Simulation summary

The (100) surface of In3P2As [Imm2] (4.2 Å film) was studied in DFT (PBEsol), where its surface energy equals 0.53 J/m2.
A (010)-oriented surface of CdAs [Pbca] (7.8 Å thick layer) was studied in DFT (PBEsol), where its ionization energy equals 4.63 eV.
Within DFT (PBE), an isolated sheet of HfSSe [P2/m] (3-layer slab) is found to have an ionization energy of 5.71 eV.
Within DFT (PBE), a (001)-oriented surface of cubic copper diselenide (12.1 Å thick layer) is found to have a calculated band gap of 0.00 eV. Experiment gives bulk CuSe2 (Pa-3) a band gap of 0 eV (a metal, no gap).
Ge3SSeTe [P3m1] was studied in MACE-MPA-0 (machine-learned potential), where its elastic constant C44 equals 11.84 GPa, its Poisson's ratio (Hill average) equals 0.329, its longitudinal speed of sound in a polycrystal equals 2.942 km/s, its transverse speed of sound in a polycrystal equals 1.485 km/s and its elastic Debye temperature equals 171.4 K.
Within DFT (PBEsol), the In_Al defect (site 1 of 2) in C14 zirconium dialuminide [P6_3/mmc] (sublattice concentration 1/24) is found to have a substitution energy of 0.72 eV.
Within DFT-LDA, the (11-20) surface of YCuTe2 [P3m1] (8.6 Å film) is found to have an ionization energy of 4.73 eV.
The (110) surface of NiAgCu2Al2 [P4mm] (6.4 Å film) was studied in DFT (PBE) (remark: doubtful), where its density of states within about 0.2 eV of the Fermi level equals 0.393 states/eV per atom.
Mg6As2PBr3 [R32] was studied in AM05, where its volume equals 26.0 Å³/atom.
HfZr2TiO8 [Pmm2] was studied in DFT (PBE), where its calculated band gap equals 2.29 eV.
NiO [Fm-3m] was studied in DFT (PBE) (remark: not the ground state), where its density of states within about 0.2 eV of the Fermi level equals 0.561 states/eV per atom, its mean Fermi velocity equals 2.885 10⁵ m/s, its spin polarisation near the Fermi level equals 8.42 % and its largest spin moment on one atom equals 1.451 μB. In the lab, NiO (Fm-3m) shows an ordered moment of 1.77 μB (rocksalt (cubic), antiferromagnetic, for Ni).
Within DFT (PBEsol), iron diantimonide [Pnnm] (remark: doubtful) is found to have a density of states within about 0.2 eV of the Fermi level of 0.456 states/eV per atom.
Within DFT (PBEsol), a (100)-oriented surface of Cu3Ti-type Cu3Sn (8.5 Å thick layer) is found to have a work function of 4.69 eV.
Within r2SCAN meta-GGA, silver subfluoride (Ag2F) [P-3m1] is found to have a lattice constant a of 2.994 Å and a lattice constant c of 5.727 Å. When Ag2F (P-3m1) is measured, a = 3.01, c = 5.72 Å (CdI2 type (C6)).
A sheet of CoI2 was studied in optB86b-vdW, where its net moment equals 0.92 μB/atom.
Within MACE-MPA-0+D3(BJ) (machine-learned potential), HgSbS3 [P-1] is found to have a shear modulus (Hill average) of 12.67 GPa, a Young's modulus (Hill average) of 32.98 GPa and a Poisson's ratio (Hill average) of 0.302.